We ran r2SCAN meta-GGA on Rb2KAsF6 (#225) and found that its volume is 18.7 Å³ per atom. We ran r2SCAN meta-GGA on hexagonal tantalum disilicide and found that its volume is 14.4 Å³ per atom. Measurements on it find a volume of 14.47 Å³/atom (diffraction). We ran r2SCAN meta-GGA on K2MgF4 (#139) and found that its volume is 14.7 Å³ per atom. When Ca3Al2P4 (#15) is calculated with r2SCAN meta-GGA, the volume is 22.3 Å³ per atom. We ran r2SCAN meta-GGA on UV2O6 (#162) and found that its volume is 11.5 Å³ per atom. We ran r2SCAN meta-GGA on NaCaCl3 (#148) and found that its volume is 26.5 Å³ per atom. We ran DFT (PBEsol) on Mn2Fe3Al (#10) and found that its volume is 10.6 Å³ per atom. When weinschenkite (YPO4·2H2O) is calculated with HSE06+D3, the volume is 9.4 Å³ per atom. When C18S2F10 (#2) is calculated with r2SCAN+D4, the volume is 12.1 Å³ per atom. When it is measured, the volume is 12.09 Å³/atom (90 K, diffraction). We ran r2SCAN meta-GGA on MgRh2Sb (Fm-3m) and found that its volume is 15.7 Å³ per atom. We ran r2SCAN meta-GGA on Ba3AlP3 (#64) and found that its volume is 30.7 Å³ per atom. As measured, it has a volume of 30.23 Å³/atom (200 K, diffraction). When Cr2Rh5 (#15) is calculated with r2SCAN meta-GGA, the volume is 13.6 Å³ per atom.